Calculated properties

## tetragonal Ca3 Cl2 Cu2 O4 (I4/mmm), neutral F interstitial, 44-atom host supercell, chemical potentials taken from the elemental phases
r²SCAN+D4 results
remark: doubtful: it includes the strain energy of another functional's geometry
ΔEf: -1.8 eV

## trigonal Ni1 Sn2 Zn1(10-10) surface (P-3m1), 10.8 Å thick layer
GGA-PBE results
electron work function: 4.3 eV

## hexagonal Ag1 Al2 Cu1 O4 (P-6m2), neutral O self-interstitial, 32-atom host supercell, chemical potentials taken from the elemental phases
PBE+D3 results
remark: doubtful: it includes the strain energy of another functional's geometry
ΔEf: 0.5 eV

## orthorhombic Hf1 O4 Sn1(010) surface (Cmmm), 10.2 Å thick layer
GGA-PBE results
ionization energy: 7.2 eV

## hexagonal C1 N1 Nb1 Ta1 (P-6), P-on-C substitution, 16.7% P-doped
r2SCAN meta-GGA results
electronic density of states near the Fermi level (within about 0.4 eV): 0.302 states/eV per atom

## monoclinic Nb1 S7 Se1 Ta1 W2 (Pm)
r²SCAN+rVV10 results
remark: doubtful: it includes the strain energy of another functional's geometry
mixing enthalpy with respect to Pmm2 TaNbW2Se8 and Pmm2 TaNbW2S8: -2.969 meV atom⁻¹

## NiO (Fm-3m)
GGA-PBE results
remark: not the ground state
net magnetization: 0.8 Bohr magnetons per atom

## trigonal S3 Se1 Sn1 Ti1 (P3m1)
HSE06 hybrid DFT results
theoretical max. energy gap near EF: 0.594 eV
theoretical HOMO-LUMO energy gap ΔEHL: 0.594 eV

## trigonal Ge2 Si3 Sn1 (P3m1)
MACE-MPA-0 (machine-learned potential) results
bulk modulus B0: 69 GPa

## orthorhombic Ag1 Bi1 K2 (Cmcm)
GGA-PBE results
remark: doubtful
average high-frequency dielectric constant: 8.835
isotropically averaged refractive index n(λ → ∞): 2.972

## monoclinic Al1 N3 Sc2 (C2/m)
GGA-PBEsol results
bulk modulus B0: 222 GPa

## trigonal Al2 Ga1 In3 N6 (P3m1), neutral In vacancy (site 3 of 3), 36-atom supercell
GGA-PBEsol results
average nearest-neighbor outward relaxation at the defect site: 0.085 angstrom
maximum change in position of a host atom: 0.191 angstrom

## schreibersite (Fe3P)
PW91 results
electronic density of states near the Fermi level (within about 0.4 eV): 0.846 states/eV per atom
spin polarization near the Fermi level: -40.67 %
maximum site-projected spin moment: 2.303 Bohr magnetons
lab value: ordered moment = 1.83 μB (for Fe, neutron diffraction)

## tetragonal Ru2 Ta1 Ti1 (P4/mmm)
PET-OMAD-S (machine-learned potential) results
average volume per atom: 15 Å³/atom

## TaWMoSi6 (Cm), neutral W-on-Si antisite (next to 2 Mo, 5 Si and 3 Ta), 27-atom cell, from the pure elements
r2SCAN meta-GGA results
ΔEf: 3.0 eV

## monoclinic ordered Sn0.5Ge0.3Si0.2 (Cm), Sb-on-Sn substitution (next to 4 Sn), 1 in every 15 substituted
DFT-LDA results
remark: doubtful
electronic density of states near the Fermi level (within about 0.4 eV): 0.153 states/eV per atom

## monoclinic Al1 As3 Ga2 In3 P3(010) surface (Cm), 6.1 Å thick layer
r²SCAN+D3(BJ) results
remark: doubtful: it includes the strain energy of another functional's geometry
surface formation energy: 0.8 J m⁻²

## monoclinic Mg1 O3 Ti1 (C2/m), neutral O vacancy (5-fold site), 30-atom supercell
GGA-PBEsol results
theoretical max. energy gap near EF: 2.182 eV
theoretical HOMO-LUMO energy gap ΔEHL: 0.480 eV
lab value: undoped Mg1 O3 Ti1 (geikielite, R-3): band gap = 3.7 eV

## hexagonal C2 Nb1 V1 (P-6m2), neutral vanadium vacancy, 36-atom supercell
GGA-PBEsol results
electronic density of states near the Fermi level (within about 0.4 eV): 0.636 states/eV per atom

## trigonal Al3 Ga1 N3 P1 (P3m1), neutral P on the Al site (next to 1 N), 32-atom host supercell, chemical potentials taken from the elemental phases
PBE+D3(BJ) results
remark: doubtful: it includes the strain energy of another functional's geometry
ΔEf: 0.6 eV

## orthorhombic Co1 Cu1 Ni1 Pd1 (Pmm2)
GGA-PBEsol results
remark: doubtful: it includes the strain energy of another functional's geometry
mixing enthalpy with respect to Pmm2 CoNiCu2 and Pmm2 CoNiPd2: -18.25 meV atom⁻¹

## Bi2 Ge1 Te4, neutral Bi vacancy (site 1 of 2) in a sheet, in-plane strain εxx = εyy = +1%, 28 atoms per cell, elemental reference states
r2SCAN meta-GGA results
remark: doubtful: it includes the strain energy of another functional's geometry
ΔEf: 1.4 eV

## rutile-type WO2(100) surface, 7.5 Å thick layer
AM05 results
surface formation energy: 1.7 J m⁻²

## Pt1 Te2, P-on-Te substitution in a sheet, 12.5% P-doped
GGA-PBE results
remark: doubtful
net spin magnetisation per cell: 0.115 Bohr magnetons
maximum site-projected spin moment: 0.014 Bohr magnetons

## Ti2ZrSSe5 (P3m1), neutral S-on-Se antisite (site 4 of 5), 36-atom cell
PBE+D3(BJ) results
electronic density of states near the Fermi level (within about 0.4 eV): 0.259 states/eV per atom

## W, thin film exposing the (111) face, ~7 Å thick, outermost W replaced by Ti
GGA-PBEsol results
mean nearest-neighbour (NN) spacing: 2.615 angstrom
vertical height h between the lowest and highest atoms: 6.155 angstrom
substituent–host nearest-neighbor distance in the film: 2.647 angstrom

## orthorhombic Co1 Ni3 Pd2(010) surface (Amm2), 7.5 Å thick layer
r2SCAN meta-GGA results
net magnetization: 0.8 Bohr magnetons per atom

## trigonal Ge2 Se1 Sn1 Te2 (P3m1), neutral Te on the Ge site (next to 6 Te), 24-atom host supercell, chemical potentials taken from the elemental phases
PW91 results
remark: doubtful: it includes the strain energy of another functional's geometry
ΔEf: 1.5 eV

## orthorhombic Al1 In2 P1 Sb2(010) surface (Imm2), 4.4 Å thick layer
GGA-PBE results
ionization energy: 4.5 eV

## α-ThSiO4(100) surface, 10.7 Å thick layer
DFT-LDA results
CBM depth below vacuum: 2.9 eV

## Sn2GeSe6 (P-31m), sheet, 2 layers
DFT-LDA results
ionization energy: 6.0 eV

## CsLi2Cl3 (Cmcm), (110) surface, 21.9 Å film
MS2 results
CBM depth below vacuum: 1.1 eV